First-principles data

Calculations on a (112̄0)-oriented CSi₇ surface [No. 160] (3.7 Å film) with PBEsol yield an electron affinity of 4.5 eV. Calculations on a (001)-oriented rutile-type NiF₂ surface (4.6 Å film) with PBEsol (remark: doubtful) yield a work function of 5.4 eV. Calculations on a sheet of 1T-VTe2 [P-3m1] (1 layer) with PBE+D3(BJ) yield a work function of 4.5 eV. In experiments on VTe2 (P-3m1), the work function is 4.7 eV (film, 1 layer, (001) face, 300 K, synchrotron photoemission). With PBE, we obtain for a (001)-oriented δ′-Ti₂N surface [No. 141] (11.1 Å film) a mean distance to the nearest neighbour of 2.057 Å, a distance between the film's outermost nuclei of 9.109 Å and a shortest distance between two atoms of 2.020 Å. Calculations on Co₃NiSi₈ [No. 221] with PBEsol yield a density of states within about 0.4 eV of the Fermi level of 0.254 states/eV per atom. With PBEsol, we obtain for the (010) surface of VMo3 [Cmmm] (4.4 Å film) a mean distance to the nearest neighbour of 2.520 Å, a distance between the film's outermost nuclei of 2.130 Å and a shortest distance between two atoms of 2.457 Å. With HSE06, we obtain for a two-dimensional structure of BiSbSe₃ [No. 160] (2 layers) a computed smallest direct gap of 0.743 eV. Calculations on Cs₂BrI [No. 123] with r2SCAN (remark: doubtful) yield a hole mass (harmonic mean over directions) of 1.259 m_e. With PBEsol, we obtain for nickeline (NiAs) a lattice constant a of 3.607 Å, a lattice constant c of 4.957 Å, a density of 7.947 g/cm³, a mean distance to the nearest neighbour of 2.423 Å and a shortest distance between two atoms of 2.423 Å. In experiments on it, a = 3.602, c = 5.009 Å (nickeline) and the density is 7.8 g/cm³ (nickeline, printed as specific gravity). With r2SCAN, we obtain for a (112̄0)-oriented ScAl₃N₄ surface [No. 156] (4.8 Å film) a mean distance to the nearest neighbour of 1.856 Å, a distance between the film's outermost nuclei of 3.567 Å and a shortest distance between two atoms of 1.796 Å. With r²SCAN+rVV10, we obtain for a sheet of Fe2SSe [P21/m] (1 layer) (remark: doubtful) a density of states within about 0.2 eV of the Fermi level of 0.569 states/eV per atom. With PBE, we obtain for neutral antisite Ge on the Si sublattice (next to 4 Sn) in Sn₃GeSi₂ [No. 156] (24-atom cell) a mean outward shift of the defect site's first shell of neighbours of 0.036 Å and a largest shift of a host atom of 0.043 Å. Calculations on a (110)-oriented NiAl₄ surface [No. 87] (8.6 Å film) with PBE yield a surface energy of 0.7 J/m2. With PET-OMat-S (machine-learned potential), we obtain for a neutral Ga vacancy (next to 6 O) in Ga3NO3 [R-3m] (28-atom cell, from the pure elements) a formation energy of 7.1 eV. Calculations on a (110)-oriented B1 TaC surface (12.6 Å film) with LDA (remark: doubtful: it includes the strain energy of another functional's geometry) yield a surface energy of 3.9 J/m2. Measurements on TaC (phase not stated) find a mean surface energy of 1.29 J/m² (1373 K). Calculations on HfW3O8 [P1] with PBE yield a density of 11.03 g/cm³, a mean distance to the nearest neighbour of 2.043 Å, a lattice constant a of 4.795 Å, a lattice constant b of 4.998 Å, a lattice constant c of 5.552 Å and a mean distance from Hf to its 7 nearest neighbours of 2.144 Å.